At the r2SCAN+rVV10 level, monoclinic LaBi₃Se₆ (P2₁/m) shows a ΔH_f of -0.89 eV atom⁻¹.

According to vdW-DF3-opt2, tetragonal Ta₃Te₂ (I4/mmm) has a ΔH_f of -0.23 eV atom⁻¹.

At the DFT (r2SCAN) level, hexagonal Ti₅Sn₃O (P6₃/mcm) shows a ΔH_f of -0.92 eV atom⁻¹.

According to DFT (r2SCAN), tetragonal Ag₂InGaTe₄ (I4̄) has a ΔH_f of -0.36 eV atom⁻¹.

At the DFT (r2SCAN) level, monoclinic Ca₂MgWO₆ (calcium magnesium tungstate) (P2₁/c) shows a ΔH_f of -3.01 eV atom⁻¹.

At the DFT (r2SCAN) level, Ga4GeC4 (P63mc) shows a ΔH_f of 0.46 eV atom⁻¹.

At the DFT (r2SCAN) level, trigonal Hf₂TaC₃ (P3̄m1) shows a ΔH_f of -0.99 eV atom⁻¹.

According to r2SCAN+rVV10, Sc2BiSe (P63/mmc) has a ΔH_f of -1.34 eV atom⁻¹.

At the HSE06+D3 level, tetragonal Li₂CdSnTe₄ (I4̄2m) shows a ΔH_f of -0.62 eV atom⁻¹.

According to r2SCAN+rVV10, orthorhombic BiSeBr (bismuth selenobromide) (Pnma) has a ΔH_f of -0.63 eV atom⁻¹.

According to HSE06+D3, trigonal HgGeTe (P3m1) has a ΔH_f of 0.02 eV atom⁻¹.

At the r2SCANh level, tetragonal Al₃₂Ge₁₅SiS₁₆ (P4̄) shows a ΔH_f of -0.52 eV atom⁻¹.

According to DFT (r2SCAN), triclinic Zr₇Ta₈CuC₁₆ (P1̄) has a ΔH_f of -0.72 eV atom⁻¹.

According to DFT (r2SCAN), cubic Fe₆₄Si₆₃Sb (Pm3̄m) (spin polarisation off) has a ΔH_f of -0.24 eV atom⁻¹.

According to DFT (r2SCAN), Ca2Pd6Sb (C2/m) has a ΔH_f of -0.64 eV atom⁻¹.

According to r2SCAN+rVV10, MgHgS2 (I-42d) has a ΔH_f of -0.92 eV atom⁻¹.

According to r2SCAN+rVV10, orthorhombic CdSeO₃ (cadmium selenite) (Pnma) has a ΔH_f of -1.17 eV atom⁻¹. Measurements on CdSeO3 (amorphous) find a formation enthalpy of -574.6 kJ/mol (298.15 K, reaction calorimetry).

At the optB86b-vdW level, cubic Cs₂AgBiBr₆ (cesium silver bismuth bromide) (Fm3̄m) shows a ΔH_f of -1.16 eV atom⁻¹.

At the DFT (r2SCAN) level, tetragonal Mg₃Si₂ (P4/mbm) shows a ΔH_f of -0.06 eV atom⁻¹.

At the DFT (r2SCAN) level, α-quartz germanium dioxide (P3₁21) shows a ΔH_f of -1.76 eV atom⁻¹. In experiments on GeO2 (P3121), the formation enthalpy is -551 kJ/mol (hexagonal, 298 K).

According to r2SCANh, perovskite bismuth indate (Pna2₁) has a ΔH_f of -1.51 eV atom⁻¹.

At the DFT (r2SCAN) level, hexagonal SiP₂O₇ (silicon pyrophosphate) (P6₃/m) shows a ΔH_f of -2.50 eV atom⁻¹.

According to r2SCAN+rVV10, orthorhombic ScTi (Pbcm) has a ΔH_f of 0.05 eV atom⁻¹.

According to DFT (r2SCAN), calcium-ferrite-type CaCr₂O₄ has a ΔH_f of -2.73 eV atom⁻¹. When it is measured, the formation enthalpy is -1830 kJ/mol (298 K, thermochemical tables).